DFT results

DFT (PBEsol) predicts that CsCl-type RuV has a density of states N(E) averaged over approximately EF ± 0.2 eV of 1.531 states/eV per atom, an average Fermi velocity of 3.142 10⁵ m/s, a Hill-averaged shear modulus GH of 89.72 GPa, a Hill-averaged Young's modulus of 242.9 GPa, an elastic stiffness coefficient c11 of 364.9 GPa and an elastic stiffness coefficient c12 of 231.8 GPa. DFT (PBE) predicts that cubic PdSe (Fm-3m) has a density of states N(E) averaged over approximately EF ± 0.2 eV of 0.593 states/eV per atom, an average Fermi velocity of 9.333 10⁵ m/s and a total-energy difference E − E_P42/m of 116.8 meV per atom. DFT (PBE) predicts that NiAs-type MoN has a density of states N(E) averaged over approximately EF ± 0.2 eV of 0.475 states/eV per atom and an average Fermi velocity of 6.848 10⁵ m/s. When unstrained Sr2CuTeO6 (I4/m) is measured, the ordered moment is 0.69 μB (for Cu, at 1.5 K, by neutron diffraction). r2SCAN+rVV10 predicts that Sr2CuTeO6 (I4/mmm) (on the lattice of Ba2CuTeO6) has a density of states N(E) averaged over approximately EF ± 0.2 eV of 0.063 states/eV per atom, a spin polarization ratio near the Fermi energy of -100 % and a largest local magnetic moment (spin contribution) of 0.693 Bohr magnetons. r2SCAN+rVV10 gives PdAuSn6Bi2 (C2) (on the lattice of NiAuSn6Bi2) a density of states N(E) averaged over approximately EF ± 0.2 eV of 0.393 states/eV per atom. DFT (PBEsol) predicts that rhombohedral Al3Ir (R-3m) (-1.6% uniaxial strain along [1-100]) has a density of states N(E) averaged over approximately EF ± 0.2 eV of 0.387 states/eV per atom, a strain-induced change in total energy of 2.348 meV per atom and a longitudinal stress in uniaxial tension (+) or compression (−) of -3.071 GPa. DFT (PBE) predicts that Au3Sn2Bi2 (Cm) (at 9 GPa) has a density of states N(E) averaged over approximately EF ± 0.2 eV of 0.383 states/eV per atom. DFT (PBE) gives a freestanding sheet of NbO2 a density of states N(E) averaged over approximately EF ± 0.2 eV of 0.761 states/eV per atom. DFT (PBEsol) gives orthorhombic ZrGe2 (Cmcm) (+3.6% uniaxial strain along [100]) a density of states N(E) averaged over approximately EF ± 0.2 eV of 0.271 states/eV per atom, a strain-induced change in total energy of 10.70 meV per atom and a longitudinal stress in uniaxial tension (+) or compression (−) of 5.392 GPa. DFT (PBEsol) predicts that PtNiGe2 (P21/m) (+1.5% biaxial strain in the (001) plane) has a density of states N(E) averaged over approximately EF ± 0.2 eV of 0.334 states/eV per atom, a strain-induced change in total energy of 4.287 meV per atom and an average of the two in-plane principal stresses (tension taken as positive) of 3.341 GPa. DFT (PBE) gives rhombohedral MnLiS2 (R-3m) (remark: not the ground state) a density of states N(E) averaged over approximately EF ± 0.2 eV of 0.443 states/eV per atom, an average Fermi velocity of 3.385 10⁵ m/s, a spin polarization ratio near the Fermi energy of 82.48 % and a largest local magnetic moment (spin contribution) of 3.655 Bohr magnetons. DFT (LDA) predicts that hexagonal CuSc2S3Se (P-6m2) (+0.75% uniaxial strain along [11-20]) has a density of states N(E) averaged over approximately EF ± 0.2 eV of 0.344 states/eV per atom, a spin polarization ratio near the Fermi energy of -36.63 %, a largest local magnetic moment (spin contribution) of 0.251 Bohr magnetons and a longitudinal stress in uniaxial tension (+) or compression (−) of 0.701 GPa. DFT (LDA) predicts that tetragonal CuTi (P4/nmm) (-1.5% biaxial strain in the (001) plane) has a density of states N(E) averaged over approximately EF ± 0.2 eV of 0.574 states/eV per atom, an average Fermi velocity of 4.132 10⁵ m/s, a strain-induced change in total energy of 3.603 meV per atom and an average of the two in-plane principal stresses (tension taken as positive) of -2.708 GPa. DFT (PBE) gives TiNb3Al2C2 (P3m1) (+2.4% biaxial strain in the (0001) plane) a density of states N(E) averaged over approximately EF ± 0.2 eV of 0.440 states/eV per atom. DFT (r2SCAN) gives hexagonal VN (P-6m2) (on the lattice of NbN) (remark: doubtful) a density of states N(E) averaged over approximately EF ± 0.2 eV of 0.155 states/eV per atom. DFT (PBE) gives orthorhombic CoRuMoTa (Pmmm) a density of states N(E) averaged over approximately EF ± 0.2 eV of 1.072 states/eV per atom and an average Fermi velocity of 4.333 10⁵ m/s. LAK predicts that PtPd2NiSi4 (Pm) has a density of states N(E) averaged over approximately EF ± 0.2 eV of 0.281 states/eV per atom. DFT (LDA) predicts that NbVS4 (P-6m2) has a density of states N(E) averaged over approximately EF ± 0.2 eV of 0.776 states/eV per atom, a spin polarization ratio near the Fermi energy of -15.04 % and a largest local magnetic moment (spin contribution) of 0.583 Bohr magnetons. DFT (PBE) gives trigonal GaIn2P2As (P-3m1) a density of states N(E) averaged over approximately EF ± 0.2 eV of 0.452 states/eV per atom. WC predicts that Cu3Au-type AuAg3 has a density of states N(E) averaged over approximately EF ± 0.2 eV of 0.301 states/eV per atom and an average Fermi velocity of 11.11 10⁵ m/s. DFT (PBEsol) predicts that cubic ZrLu3Se4 (Pm-3m) (on the lattice of Lu3ZrS4) (remark: doubtful) has a density of states N(E) averaged over approximately EF ± 0.2 eV of 0.505 states/eV per atom. DFT (PBE) gives cubic TiSc3N4 (Pm-3m) (+1% uniaxial strain along [111]) (remark: doubtful) a density of states N(E) averaged over approximately EF ± 0.2 eV of 0.163 states/eV per atom. SCAN predicts that SnSbCl (P3m1) (remark: doubtful) has a density of states N(E) averaged over approximately EF ± 0.2 eV of 0.208 states/eV per atom. SCAN gives hexagonal CoTiSi (P-62m) (-1.5% biaxial strain in the (0001) plane) a density of states N(E) averaged over approximately EF ± 0.2 eV of 0.576 states/eV per atom.